Calculated properties

## AgTe5(001) (Cmcm, No. 63)
r²SCAN results
work function: 5.04 eV

## pseudowollastonite-type SrSiO3
DD-r2SCANH with spin-orbit coupling results
excess of the least direct gap over the band gap by DD-r2SCANH: 0.06 eV

## Cd7Cu16PbSi8Se24S8(11-2) (Cm, No. 8)
r²SCAN results
surface energy: 0.45 J/m²

## Ag3SbSe4 (I-42m, No. 121)
r2SCAN+rVV10 results
energy of formation: -0.12 eV per atom

## NaFeAs2O7 (P21/c)
r2SCAN+U results
bulk modulus: 67 GPa

## antiperovskite InSc3N, He interstitial (He_i)
r²SCAN results
binding energy of one added He atom: -2.77 eV
volume that one added He atom takes up: 6.5 Å³
change of the cell's net moment with one He atom added: 0.00 μB

## Hf2GeAs3 (P-4m2, No. 115)
r²SCAN results
bulk modulus: 121 GPa

## CdMg4Te5 (I-4, No. 82)
DD-RSH-CAM with spin-orbit coupling results
calculated band gap: 3.23 eV

## orthorhombic PbBr2, H interstitial (H_i)
the study of a defect (r2SCAN+rVV10, against HSE06's band edges) results
defect's formation energy in mid-gap, under the growth that favours it: 1.59 eV

## AuK5P2 (P63/mmc, No. 194)
HSE results
calculated least direct gap: 1.30 eV
calculated band gap with spin-orbit coupling: 1.24 eV

## HgBaO2 (R-3m, No. 166)
HSE06+D3 results
volume: 23.0 Å³ per atom
experiment: HgBaO2 (P6322): volume 20.59 Å³/atom (diffraction)

## Y4As2O (I4/mmm, No. 139)
r2SCAN+rVV10 results
energy of formation: -1.73 eV per atom